A two-dimensional structure of dicesium sulfide was studied in DFT-PBEsol, where its theoretical smallest direct gap equals 1.795 eV.

ScSnSe2I (I-4m2) was studied in MACE-MPA-0 (machine-learned potential), where its elastic constant C44 equals 9.79 GPa.

Within rSCAN, Ag3AsLi3P (#156) is found to have a density of states within about 0.2 eV of the Fermi level of 0.025 states/eV per atom.

ordered Zr1.5Ti0.5N (#74) (Imm2 order) was studied in DFT-PBE, where its energy of formation equals -1.24 eV per atom.

PbSeTeZn (#160) was studied in DFT (LDA), where its mean electron mass equals 0.40 electron masses.

ordered Si0.25Ge0.75 (#115) (-3% biaxial strain in the (001) plane) was studied in GFN1-xTB (tight binding), where its energy relative to the unstrained cell equals 15.83 meV/atom and its mean in-plane stress, positive in tension equals -3.604 GPa.

Within DFT-PBEsol, ScInAl2O6 (R3) (+1% biaxial strain in the (11-20) plane) is found to have a volume of 10.1 Å³ per atom.

Within HSE06@PBE, I6Na2Pt (#225) is found to have a theoretical smallest direct gap of 0.925 eV.

Within rev-vdW-DF2, BiGeSbTe4 (#160) is found to have a lattice constant a of 4.316 Å, a lattice constant c of 41.53 Å, a density of 6.796 g/cm³ and a mean distance to the nearest neighbour of 3.011 Å.

Within DFT-r2SCAN, disilicon dinitride oxide (#36) (+1.5% biaxial strain in the (010) plane) is found to have a mean electron mass of 0.44 electron masses.

aragonite-type barium carbonate was studied in GLLB-SC, where its mean electron mass equals 1.28 electron masses.

chalcopyrite CuSe2Tl (-2.25% biaxial strain in the (110) plane) was studied in PBE+D3(BJ), where its energy relative to the unstrained cell equals 6.934 meV/atom and its mean in-plane stress, positive in tension equals -1.976 GPa.

body-centered cubic iridium was studied in LAK, where its density of states within about 0.2 eV of the Fermi level equals 1.084 states/eV per atom, its mean Fermi velocity equals 6.343 10⁵ m/s, its spin polarisation near the Fermi level equals -34.58 % and its largest spin moment on one atom equals 1.338 μB.

Cu7InO4 (#12) was studied in DFT-r2SCAN, where its volume equals 14.2 Å³ per atom.

Within HSE06@PBE, ordered Sn0.25Si0.75O2 (#5) is found to have a theoretical band gap of 5.50 eV.

In the lab, GeO2 (P42/mnm) shows an electronic permittivity of 4.4 (along c) and a refractive index of 2.05 (tetragonal, rutile). Within DFT-PBEsol, rutile GeO2 (P42/mnm) is found to have a lowest optical phonon at the zone centre (negative if imaginary) of 150.7 cm⁻¹, a mean electronic relative permittivity of 4.403 and a long-wavelength refractive index (mean over directions) of 2.098.